Compound & Symmetry & Case & Functional & Remark & Result & experimental value \\
\hline
RbNi2GeO3(AsO4) & R-3 & - & r2SCAN+U+rVV10 & - & maximum local magnetic moment 1.72 Bohr magnetons; μ_0M_s 0.00 T; energy of the lowest non-ferromagnetic order relative to the ferromagnetic state -2 meV per magnetic atom & - \\
ZrTiNi₂Ge₂ & P-4m2, #115 & - & r2SCAN meta-GGA & - & rigidity modulus 90 GPa; elastic modulus 226 GPa & - \\
Mg₃Ti₁₃C₈ & Pm-3m, #221 & - & r2SCAN meta-GGA & - & magnetic moment 0.00 Bohr magnetons per atom & - \\
Nb₂WO₈ & Pmmn, #59 & - & r2SCAN+rVV10 & - & magnetic moment 0.00 Bohr magnetons per atom & - \\
π-DyBO₃ & - & - & r2SCAN meta-GGA & - & E_form -3.40 eV/atom & - \\
Ba₂WO₂N₂ & P2₁/c, #14 & - & r2SCAN meta-GGA & - & theoretical energy band gap 3.31 eV & - \\
BaGe(001) & P2₁/c, #14 & - & r2SCAN meta-GGA & - & surface formation energy 0.49 J m⁻² & - \\
Ni4GeO6 & Pmma & - & HSE06 hybrid DFT & - & theoretical minimum direct energy gap 2.89 eV; density 6.18 g cm⁻³; energy above the convex hull of competing phases 48 meV/atom & - \\
In₁₈MoN₂₀ & Pmn2₁, #31 & - & r2SCAN meta-GGA & - & magnetic moment 0.00 Bohr magnetons per atom & - \\
CuGe₆Te₇ & P-1, #2 & - & r2SCAN+rVV10 & - & E_form -0.04 eV/atom & - \\
ScZrHg₂B₃(0001) & P-3m1, #164 & - & r2SCAN meta-GGA & - & surface formation energy 0.35 J m⁻² & - \\
CdZn₄Te₅ & P3m1, #156 & V_{Cd}⁰ & r2SCAN+rVV10 & - & change in total cell magnetization due to one vacancy 0.00 Bohr magnetons & - \\
LiPbF₃ & Pnma, #62 & - & HSE06 hybrid DFT & - & E_form -2.63 eV/atom & - \\
Zr₁₂Ge₅C₈(0001) & P-62m, #189 & - & r2SCAN meta-GGA & - & workfunction 4.89 eV & - \\
Rh₃InAl₂(001) & P4/mmm, #123 & sites: 2 & the study of adsorption in the RPA (on RPBE's orbitals and structures) & - & RPA energy of CO bound to a single surface atom minus that at its lowest-energy other site -0.41 eV & - \\
NaSr₃SiS₃ & P-42m, #111 & V_{S}⁰ & r2SCAN meta-GGA & - & change in total cell magnetization due to one vacancy 0.00 Bohr magnetons & - \\
LiAgSiS₃ & Cc, #9 & P_{S} & r2SCAN+rVV10, against HSE06's band edges & - & acceptor level above the VBM 1.24 eV; distance of the deepest charge transition level from the closer band edge 1.24 eV & - \\
Ti4Au2SiC2 & P63/mmc & (0001) surface, slab: large & RPBE & - & O adsorption energy (RPBE) 2.55 eV & - \\
Mg₂In₁₂Sn₁₀PTe₂₃(010) & Imm2, #44 & - & r2SCAN meta-GGA & - & E_ad (intact H₂O, r2SCAN) -0.36 eV & - \\
HfZrO₄(102) & P2₁, #4 & - & r2SCAN meta-GGA & - & surface formation energy 1.50 J m⁻² & - \\
BaCuSi2O6 & I4/mmm & - & r2SCAN+U & - & rigidity modulus 31 GPa; elastic modulus 84 GPa & - \\
LiW₈Si₁₆N₃₂ & Cm, #8 & - & r2SCAN meta-GGA & - & bulk modulus K 100 GPa & - \\
Ti₆Mo₉CuZnGe₄C₁₂ & P3, #143 & - & r2SCAN meta-GGA & - & rigidity modulus 128 GPa; elastic modulus 325 GPa & - \\
NiCo₄Te₁₀ & C2/m, #12 & - & r2SCAN meta-GGA & - & E_form -0.17 eV/atom & - \\
monoclinic BiScO₃(111) & - & - & r2SCAN meta-GGA & with the H2O split & adsorption energy (E_ads) of H₂O -1.11 eV & - \\
Sc₃GeN & Pm-3m, #221 & - & r2SCAN meta-GGA & - & theoretical energy band gap 0.00 eV & - \\
KCaAu₂As₂ & P-3m1, #164 & - & r2SCAN meta-GGA & - & magnetic moment 0.00 Bohr magnetons per atom & - \\
ZnMnF₆ & R-3, #148 & start: r²SCAN & DFT (r2SCAN) & - & energy gap E_g of the r²SCAN calculation used as input to G₀W₀ 3.01 eV & - \\
PtAg₂ & P6₃/mmc, #194 & - & r2SCAN meta-GGA & - & magnetic moment 0.00 Bohr magnetons per atom & - \\
WAs₂(20-1) & C2/m, #12 & slab: large & r2SCAN meta-GGA & - & r²SCAN adsorption energy of H₂O -0.23 eV; r²SCAN adsorption energy of NH₃ -0.62 eV; r2SCAN adsorption energy difference (H₂O minus NH₃) 0.40 eV & - \\
hexagonal Cd(OH)₂ & - & - & r2SCAN+D4 & - & mean atomic volume 9.8 Å³ per atom & Cd(OH)2 (Cm): volume = 9.85 Å³/atom (diffraction) \\
In₂Zr₆C₃S₆ & P-31m, #162 & - & r2SCAN meta-GGA & - & rigidity modulus 46.9 GPa; elastic modulus 113 GPa & - \\